Lattice constant c: theory against experiment

### Sr2MgReO6 (I4/m)
| source | value | notes |
|---|---|---|
| r²SCAN | 7.96 Å | calculated |
| expt. | 7.941 Å | tetragonal ordered double perovskite, 300 K, synchrotron powder x-ray diffraction |

### erniggliite (Tl2As2SnS6)
| source | value | notes |
|---|---|---|
| GGA-PBEsol | 7.143 Å | calculated |
| r²SCAN | 7.295 Å | calculated |
| GGA-PBE | 7.496 Å | calculated |
| expt. | 7.164 Å | - |
| expt. | 7.187 Å | single crystal, 293 K, single-crystal X-ray diffraction |

### CsTmS2 (P63/mmc)
| source | value | notes |
|---|---|---|
| GGA-PBEsol | 15.7 Å | calculated |
| expt. | 15.959 Å | - |

### alpha-Fe2O3 (R-3c)
| source | value | notes |
|---|---|---|
| PBE0 | 13.75 Å | calculated |
| LAK | 13.91 Å | calculated |
| HSE06+D3 | 13.68 Å | calculated |
| DFT-LDA | 13.08 Å | calculated |
| r²SCAN | 13.77 Å | calculated |
| MS2 | 13.06 Å | calculated |
| r2SCANh | 13.73 Å | calculated |
| GGA-PBE | 13.87 Å | calculated |
| expt. | 13.747 Å | diffraction |
| expt. | 13.744 Å | powder XRD |
| expt. | 13.749 Å | rhombohedral |

### BaPt2Cd4 (P42/mnm)
| source | value | notes |
|---|---|---|
| r²SCAN | 4.451 Å | calculated |
| expt. | 4.462 Å | 293 K, diffraction |

### LuSF (R-3m)
| source | value | notes |
|---|---|---|
| GGA-PBEsol | 24.7 Å | calculated |
| HSE | 24.94 Å | calculated |
| r²SCAN | 24.84 Å | calculated |
| expt. | 24.629 Å | diffraction |

### MgH12TeO9 (R3)
| source | value | notes |
|---|---|---|
| GGA-PBEsol | 8.533 Å | calculated |
| expt. | 8.979 Å | - |

### Ti2SnC MAX phase
| source | value | notes |
|---|---|---|
| GGA-PBE | 13.79 Å | calculated |
| HSE06+D3 | 13.54 Å | calculated |
| PBE0 | 13.76 Å | calculated |
| r2SCANh | 13.78 Å | calculated |
| r²SCAN | 13.72 Å | calculated |
| DFT-LDA | 13.51 Å | calculated |
| HSE | 13.77 Å | calculated |
| GGA-PBEsol | 13.63 Å | calculated |
| expt. | 13.63 Å | Cr2AlC type |
| expt. | 13.679 Å | 211 MAX phase |
| expt. | 13.69 Å | 211 MAX phase, hexagonal, powder, 300 K, synchrotron XRD |
| expt. | 13.68 Å | - |

### HfSiSe (P4/nmm)
| source | value | notes |
|---|---|---|
| r²SCAN | 8.332 Å | calculated |
| PBE+D3(BJ) | 8.294 Å | calculated |
| GGA-PBEsol | 8.239 Å | calculated |
| GGA-PBE | 9.151 Å | calculated |
| expt. | 8.32 Å | - |

### ThCu2 (P6/mmm)
| source | value | notes |
|---|---|---|
| GGA-PBEsol | 3.407 Å | calculated |
| r²SCAN | 3.487 Å | calculated |
| expt. | 3.472 Å | AlB2 type |

### Au2Mn (I4/mmm)
| source | value | notes |
|---|---|---|
| GGA-PBEsol | 8.63 Å | calculated |
| r²SCAN | 8.751 Å | calculated |
| GGA-PBE | 8.791 Å | calculated |
| expt. | 8.746 Å | C11b |
| expt. | 8.756 Å | tetragonal |
| expt. | 8.75 Å | body-centred tetragonal |

### CeSeF (P4/nmm)
| source | value | notes |
|---|---|---|
| GGA-PBEsol | 7.135 Å | calculated |
| expt. | 7.15 Å | powder XRD |

### ThAgPO (P4/nmm)
| source | value | notes |
|---|---|---|
| r²SCAN | 8.842 Å | calculated |
| expt. | 8.778 Å | - |
| expt. | 8.786 Å | - |

### Zr2NiP2 (P63/mmc)
| source | value | notes |
|---|---|---|
| r²SCAN | 13.16 Å | calculated |
| GGA-PBE | 13.06 Å | calculated |
| expt. | 12.886 Å | hexagonal Zr2NiP2 type, 300 K, powder XRD |

### LaPtSi3 (I4mm)
| source | value | notes |
|---|---|---|
| r²SCAN | 9.661 Å | calculated |
| expt. | 9.633 Å | tetragonal BaNiSn3-type, powder XRD |
| expt. | 9.637 Å | tetragonal BaNiSn3-type, 300 K, powder neutron diffraction |

### LaNiZn (P-62m)
| source | value | notes |
|---|---|---|
| r²SCAN | 3.906 Å | calculated |
| GGA-PBE | 3.942 Å | calculated |
| GGA-PBEsol | 3.897 Å | calculated |
| expt. | 3.938 Å | single crystal, single-crystal diffraction |